Computed values

TaSi$_2$CGe$_2$ [P3m1] by PET-MAD-S 1.6 (machine-learned potential) (remark: without LO-TO splitting) -> top optical phonon 639 cm⁻¹
CsCl-type ruthenium aluminide, constrained to the RuGa lattice by rev-vdW-DF2 (remark: without LO-TO splitting) -> top optical phonon 292 cm⁻¹
3C-silicon carbide [F$\bar{4}$3m], +2% strain applied along the [001] axis by GFN1-xTB (tight binding) (remark: without LO-TO splitting) -> top optical phonon 681 cm⁻¹ [measured: unstrained SiC (3C (zinc blende), F-43m): highest zone-centre phonon = 797.5 cm⁻¹ (292 K, FTIR reflectance)]
TiO2 [Fd-3m], -1.5% biaxial strain in the (110) plane by DFT (PBEsol) (remark: without LO-TO splitting) -> top optical phonon 1004 cm⁻¹ [measured: unstrained TiO2 (rutile, P42/mnm): highest zone-centre phonon = 826 cm⁻¹ (Raman-active B2g mode)]
WMoS4 [P-6m2], +1% biaxial strain in the (0001) plane by PBE+D3(BJ) (remark: without LO-TO splitting) -> top optical phonon 463 cm⁻¹
Sb2CO5 [Imm2] by SevenNet-0+D3(BJ) (machine-learned potential) (remark: without LO-TO splitting) -> top optical phonon 1460 cm⁻¹
SrPb$_2$TeO$_6$ [Fm$\bar{3}$m] by DFT (PBE) (remark: without LO-TO splitting) -> top optical phonon 748 cm⁻¹
Rb$_2$NiTe$_2$ [Immm] by DFT-LDA (remark: without LO-TO splitting) -> top optical phonon 254 cm⁻¹
Ca$_2$ZrTiO$_6$ [Fm$\bar{3}$m] by DFT (PBEsol) (remark: without LO-TO splitting) -> top optical phonon 886 cm⁻¹
Ti3Al [P63/mmc], -1.5% biaxial strain in the (0001) plane by EAM (force field) (remark: without LO-TO splitting) -> top optical phonon 404 cm⁻¹
Ga$_4$Al$_2$P$_5$Sb [Cm] by MACE-MPA-0 (machine-learned potential) (remark: without LO-TO splitting) -> top optical phonon 420 cm⁻¹
NiAs-type titanium monoselenide by r2SCAN meta-GGA (remark: without LO-TO splitting) -> top optical phonon 264 cm⁻¹
tin diselenide, isolated sheet, -1.2% in-plane biaxial strain by DFT (PBE) (remark: without LO-TO splitting) -> top optical phonon 256 cm⁻¹
HfZr$_3$O$_8$ [I$\bar{4}$2m], at 6 GPa by DFT (PBEsol) (remark: without LO-TO splitting) -> top optical phonon 703 cm⁻¹
InGaSe$_2$, isolated sheet by PBE+D3(BJ) (remark: without LO-TO splitting) -> top optical phonon 270 cm⁻¹
L12 LuAl$_3$, +2% biaxial strain parallel to (001) by PET-OMAD-S (machine-learned potential) (remark: without LO-TO splitting) -> top optical phonon 249 cm⁻¹
B$_2$NP [R3m] by MACE-MPA-0 (machine-learned potential) (remark: without LO-TO splitting) -> top optical phonon 767 cm⁻¹
magnesium iodide [R$\bar{3}$m], -1.5% biaxial strain parallel to (0001) by PBE+D3(BJ) (remark: without LO-TO splitting) -> top optical phonon 277 cm⁻¹
HfZrSe$_4$ [I$\bar{4}$m2], at 1.5 GPa by MACE-MPA-0 (machine-learned potential) (remark: without LO-TO splitting) -> top optical phonon 151 cm⁻¹
defect chalcopyrite CdGa2S4 [I-4] by DFT (PBE) (remark: without LO-TO splitting) -> top optical phonon 341 cm⁻¹ [measured: highest zone-centre phonon = 367 cm⁻¹ (infrared reflectivity)]
CdHgSTe [P3m1] by PET-OMat-S+D3(BJ) (machine-learned potential) (remark: without LO-TO splitting) -> top optical phonon 257 cm⁻¹
Nb3MoCN3 [Pmm2, no. 25] by PET-OMat-S (machine-learned potential) (remark: without LO-TO splitting) -> top optical phonon 649 cm⁻¹
TaW [Cmmm] by CHGNet 0.3.0 (machine-learned potential) (remark: without LO-TO splitting) -> top optical phonon 88 cm⁻¹
Ti [P6/mmm] by MEAM (force field) (remark: without LO-TO splitting) -> top optical phonon 201 cm⁻¹